First-principles data

DFT (LDA) gives GaInSeTe (space group R3m) (with -1.5% equibiaxial strain parallel to (0001) in the ordered crystal's frame) a computed largest gap near E_F of 0.321 eV and a computed HOMO-LUMO energy gap ΔE_HL of 0.321 eV. DFT (LDA) predicts that a neutral F vacancy (2-fold site) in PbF4 (space group I4/mmm) (25-atom cell) has a computed largest gap near E_F of 1.344 eV and a computed HOMO-LUMO energy gap ΔE_HL of 0.000 eV. revPBE predicts that Ge substituting for Ga in InGaPAs (space group C222) (under -2.4% of biaxial strain in the (110) plane (on the ordered crystal's own axes), 1 in 8) has a computed largest gap near E_F of 0.211 eV and a computed HOMO-LUMO energy gap ΔE_HL of 0.000 eV. DFT-PBEsol predicts that the point defect N(O) in thenardite (Na₂SO₄) (space group Fddd) (sublattice concentration 1/16) has a computed largest gap near E_F of 3.667 eV and a computed HOMO-LUMO energy gap ΔE_HL of 0.591 eV. hybrid DFT (HSE06) gives WMoSTe3 (space group P3m1) a computed largest gap near E_F of 0.908 eV and a computed HOMO-LUMO energy gap ΔE_HL of 0.908 eV. GFN1-xTB (tight binding) gives the neutral point defect V(Se) (site 3 of 3) in ordered MoS₁.₂₅Se₀.₇₅ (space group P3m1) (supercell size: 36 atoms) (remark: doubtful: it relaxed to a cell whose proportions differ from the given one's by over 8%) a computed largest gap near E_F of 0.312 eV and a computed HOMO-LUMO energy gap ΔE_HL of 0.312 eV. DFT (LDA) gives a neutral Li interstitial in LiH (space group R-3m) (under -2.4% of biaxial strain in the (111) plane, 54-atom cell) a computed largest gap near E_F of 2.691 eV and a computed HOMO-LUMO energy gap ΔE_HL of 0.000 eV. In experiments on undoped Bi4PbTe7 (P-3m1), the band gap is 0.2 eV. PBE+D3(BJ) gives the neutral point defect Pbᵢ in Bi₄PbTe₇ (space group P3̄m1) (supercell size: 36 atoms) a computed largest gap near E_F of 0.277 eV and a computed HOMO-LUMO energy gap ΔE_HL of 0.000 eV. HSEsol gives Sn3Ge3N8 (space group Pm) a computed largest gap near E_F of 2.086 eV and a computed HOMO-LUMO energy gap ΔE_HL of 2.086 eV. DFT-PBEsol gives Ta substituting for W in a sheet of WTe2 (25% Ta) a computed largest gap near E_F of 0.549 eV and a computed HOMO-LUMO energy gap ΔE_HL of 0.000 eV. Experiment gives undoped WMoS4 (alloy, P63/mmc) a band gap of 1.4 eV (photoluminescence at ambient conditions). HSEsol gives a neutral Mo-on-W antisite in WMoS4 (space group P-3m1) (48-atom cell) a computed largest gap near E_F of 1.329 eV and a computed HOMO-LUMO energy gap ΔE_HL of 1.329 eV. hybrid DFT (HSE06) gives Ti substituting for Ga in MgScGaO4 (space group R3m) (1 in 4) a computed largest gap near E_F of 4.341 eV, a computed HOMO-LUMO energy gap ΔE_HL of 0.693 eV, a net spin magnetization integrated over the cell of 1 μ_B and a maximum local spin moment of 0.878 μ_B. DFT (r2SCAN) predicts that the neutral point defect Al(Ga) in GaInAl₂O₆ (space group R3) (supercell size: 40 atoms) has a computed largest gap near E_F of 3.998 eV and a computed HOMO-LUMO energy gap ΔE_HL of 3.998 eV. Experiment gives Si0.5Ge0.5 (alloy, amorphous) an optical gap of 1.43 eV (film, hydrogenated a-Si,Ge:H, about 50 at.% Ge, magnetron sputtered, Tauc plot). DFT-PBEsol predicts that Pb substituting for Ge (next to 4 Si) in SiGe (space group P-3m1) (1 in 16) has a computed largest gap near E_F of 0.264 eV and a computed HOMO-LUMO energy gap ΔE_HL of 0.264 eV. In the lab, SbNbO4 (Pna21) shows a band gap of 3.1 eV (powder). r2SCAN+rVV10 predicts that SbNbO4 (space group Pna21) has a computed largest gap near E_F of 2.982 eV and a computed HOMO-LUMO energy gap ΔE_HL of 2.982 eV. DFT (r2SCAN) gives In2AlN3 (space group Imm2) a computed largest gap near E_F of 0.959 eV and a computed HOMO-LUMO energy gap ΔE_HL of 0.959 eV.